DFT results

Compound & Space group & Functional & Remark & Result & experiment \\
\hline
LaMo6Se8 & R-3 & DFT (r2SCAN) & the magnetic order is undecided & largest local moment 0.06 Bohr magnetons; μ0M 0.02 T; abs(P(EF)) 14 % & - \\
Cs8Au8CrI15Br8 & P1 & r2SCAN+rVV10 & the magnetic order is undecided & largest local moment 3.58 Bohr magnetons; μ0M 0.03 T; abs(P(EF)) 37 %; energy advantage of parallel spin alignment over the best alternative arrangement 0.0 meV per magnetic atom & - \\
Y4Ag & I4/m & DFT (r2SCAN) & - & largest local moment 0.08 Bohr magnetons; μ0M 0.00 T; abs(P(EF)) 0.00 %; energy advantage of parallel spin alignment over the best alternative arrangement -7 meV per magnetic atom & - \\
SrCrF4 & I4/mcm & hybrid DFT (HSE06) & the magnetic order is undecided & largest local moment 3.08 Bohr magnetons; μ0M 0.52 T; energy advantage of parallel spin alignment over the best alternative arrangement 0.0 meV per magnetic atom & - \\
NaCr3O8 & C2/m & hybrid DFT (HSE06) & - & largest local moment 2.38 Bohr magnetons; μ0M 0.00 T; energy advantage of parallel spin alignment over the best alternative arrangement -5 meV per magnetic atom & - \\
ordered Hf2.5Zr1.5N & Ibam & DFT (r2SCAN) & the magnetic order is undecided & largest local moment 0.02 Bohr magnetons; μ0M 0.02 T; abs(P(EF)) 1 % & - \\
Pr2UN3 & C2/m & r2SCAN+rVV10 & 4f moments left out & largest local moment 0.91 Bohr magnetons; μ0M 0.00 T; abs(P(EF)) 0.00 %; energy advantage of parallel spin alignment over the best alternative arrangement -25 meV per magnetic atom & - \\
CsCl-type NdCd & - & DFT (r2SCAN) & 4f moments left out & largest local moment 0.23 Bohr magnetons; μ0M 0.10 T; abs(P(EF)) 35 %; energy advantage of parallel spin alignment over the best alternative arrangement 19 meV per magnetic atom & - \\
UMn2Ge2 & I4/mmm & DFT (r2SCAN) & - & largest local moment 3.54 Bohr magnetons; μ0M 0.00 T; abs(P(EF)) 0.00 %; energy advantage of parallel spin alignment over the best alternative arrangement -106 meV per magnetic atom & saturation moment per atom 1.23 μB (single crystal, pulsed-field magnetisation along the easy c axis) \\
orthorhombic MnAl6 & - & DFT (r2SCAN) & - & largest local moment 1.63 Bohr magnetons; μ0M 0.00 T; abs(P(EF)) 0.00 % & - \\
TbDy & P-6m2 & DFT (r2SCAN) & 4f moments left out; the magnetic order is undecided & largest local moment 0.22 Bohr magnetons; μ0M 0.00 T; abs(P(EF)) 0.00 %; energy advantage of parallel spin alignment over the best alternative arrangement 0.0 meV per magnetic atom & - \\
Ga2Al3O8 & C2/m & DFT (r2SCAN) & - & largest local moment 0.17 Bohr magnetons; μ0M 0.09 T; abs(P(EF)) 100 %; energy advantage of parallel spin alignment over the best alternative arrangement 6 meV per magnetic atom & - \\